At the PBEsol level, ZnAl2SnN4 (zinc aluminum tin nitride) in No. 1 shows a cell volume per atom of 11.9 Å^3/atom. According to SCAN+rVV10, C22H32S4 in P-1 has a theoretical E_gap of 1.89 eV. According to PBEsol, PbGe2SSe2 in No. 44 (at a pressure of 2 GPa) has a reflectance R at λ = 589 nm of 62.04 %, a refractive index at 589 nm of 5.696, a k (589 nm) of 3.896, a refractive index at 193 nm of 1.147 and a k (193 nm) of 1.705. According to rev-vdW-DF2, Pb2HgO2Cl2 in No. 12 ((010)-plane biaxial strain: +2.4%) has a median optical excitation energy of 5.825 eV, an elastic strain energy of 3.142 meV atom⁻¹ and an average of the two in-plane principal stresses (tension taken as positive) of 1.088 GPa. According to PET-OMAD-S (machine-learned potential), ordered Cd0.5Zn0.5Te in No. 115 (+2% uniaxial deformation along [110]) has a cell volume per atom of 31.2 Å^3/atom. According to MACE-MPA-0 (machine-learned potential), Mo5Cr intermetallic in No. 12 has a lowest Γ-point phonon frequency excluding acoustic modes (imaginary reported as negative) of 141.6 1/cm. At the PBEsol level, Sc2PtPdGa2 intermetallic in No. 187 shows a lowest Γ-point phonon frequency excluding acoustic modes (imaginary reported as negative) of 63.31 1/cm. According to optB86b-vdW, Ca3ZnO (calcium zinc oxide) in No. 221 (remark: doubtful) has a transverse wave speed cT in a polycrystalline solid of 3.443 km/s and an elastic Debye temperature θD of 405.3 K. At the HSE06+D3(BJ) level, C30H15IN9 in No. 1 (at a pressure of 2 GPa) (remark: doubtful: a missing or small moment may come from starting with too little spin, or none) shows a highest spin moment of any atom of 0.000 μ_B. Experimentally, AlN (F-43m) has a smallest direct gap of 5.93 eV (film, spectroscopic ellipsometry). According to TASK, B1 AlN (-1.5% uniaxial deformation along [001]) has a theoretical smallest valence-to-conduction band gap at the same k-point of 7.699 eV. At the SevenNet-l3i5 (machine-learned potential) level, Rh5NiAl6 intermetallic in No. 65 shows a lowest Γ-point phonon frequency excluding acoustic modes (imaginary reported as negative) of 88.46 1/cm. At the r2SCAN-L level, WTa2S4Se2 in No. 187 shows a DOS within ~0.2 eV of EF of 0.602 states/eV per atom.